First-principles data

YAlN2 (P3m1) by PET-OMat-S (machine-learned potential) => arithmetic mean of the Voigt and Reuss shear moduli 40.82 GPa, VRH-averaged elastic modulus E 110.8 GPa, second-order elastic constant C11 180.3 GPa, second-order elastic constant C12 93.96 GPa, second-order elastic constant C13 103.9 GPa, second-order elastic constant C33 197.6 GPa
2H-GaSb by DFT-PBE => frequency of the lowest Γ-point optical mode (negative values denote imaginary frequencies) 39.11 1/cm
cubic ZrN, -2.4% strain along the [110] axis, no transverse cell relaxation by DFT-PBEsol => calculated bandgap 0.00 eV; vs observed: unstrained ZrN (Fm-3m): band gap 0 eV (a metal, no gap)
face-centered cubic Cu by PBE+SOC => mean density of states in a window of roughly ±0.2 eV centred on E_F 0.311 states/eV per atom, mean magnitude of the group velocity on the Fermi surface 10.79 10⁵ m/s
chalcopyrite CuGaSe2 (I-42d), at 1 GPa by PBEsol+U => mean atomic volume 21.2 Å3/atom; vs observed: CuGaSe2 (I-42d) at ambient pressure: volume 21.76 Å³/atom (293 K, diffraction)
GaAl2 (P-3m1), +2.4% biaxial strain in the (0001) plane by BLYP (remark: doubtful) => E_strain 3.537 meV per atom
Nb2CN (C2/m, monoclinic), +4.5% [100] uniaxial strain by PET-MAD-S 1.6 (machine-learned potential) => mean atomic volume 11.5 Å3/atom
Ag5Ba (P6/mmm, hexagonal) by DFT-PBE => mean atomic volume 24.6 Å3/atom; vs observed: volume 21.94 Å³/atom (diffraction)